Simulation summary

| Compound | Symmetry | System | Method | Remark | Highest zone-center phonon frequency [cm⁻¹] | experiment |
|---|---|---|---|---|---|---|
| CsCl-type LaTl | Pm-3m, #221 | - | DFT-PBEsol | without LO-TO splitting | 76 | - |
| LiBSnO4 | I-4, #82 | - | PET-OMat-S (machine-learned potential) | without LO-TO splitting | 887 | - |
| K4ZnAs2 | R-3m | +2% biaxial strain in the (0001) plane, other dimensions held | DFT-PBEsol | without LO-TO splitting | 321 | - |
| CaAl2Si2-type BaMg2As2 | P-3m1, #164 | - | DFT-PBEsol | without LO-TO splitting | 266 | - |
| lonsdaleite Si | - | +1.5% shear strain between [1-100] and [11-20] | GFN1-xTB (tight binding) | without LO-TO splitting | 441 | unstrained Si (4-layer polytype, P63/mmc): highest zone-centre phonon = 516 cm⁻¹ (powder, Raman at room temperature) |
| chalcopyrite CuAlSe2 | I-42d | - | PET-OMAD-S (machine-learned potential) | without LO-TO splitting | 354 | - |
| TaNb2CN2 | P3m1, #156 | - | DFT-PBEsol | without LO-TO splitting | 684 | - |
| ZrW2 | Fd-3m, #227 | - | DFT-PBEsol | without LO-TO splitting | 267 | - |
| B2 MgAg | Pm-3m, #221 | +4.5% biaxial strain in the (001) plane | DFT (LDA) | doubtful: the k-mesh, or the interpolation on it, may be too coarse; without LO-TO splitting | 210 | - |
| AlBP2 | R3m, #160 | -0.8% uniaxial strain along [0001] | DFT-PBEsol | without LO-TO splitting | 716 | - |
| AgPdSn2 | P-3m1, #164 | - | DFT-r2SCAN | without LO-TO splitting | 186 | - |
| vacancy-ordered double perovskite Cs2PtCl6 | Fm-3m, #225 | - | DFT-PBEsol | without LO-TO splitting | 334 | highest zone-centre phonon = 335 cm⁻¹ (powder, Raman) |
| LiZnPS4 | I-4 | at 1.5 GPa | DFT-PBEsol | without LO-TO splitting | 552 | - |
| AgSb | P-6m2, #187 | - | DFT-PBEsol | without LO-TO splitting | 129 | - |
| CsCl-type MgTl | - | - | DFT-PBEsol | without LO-TO splitting | 149 | - |
| Ba2CuO2Cl | R-3m, #166 | - | PET-OMAD-S (machine-learned potential) | without LO-TO splitting | 641 | - |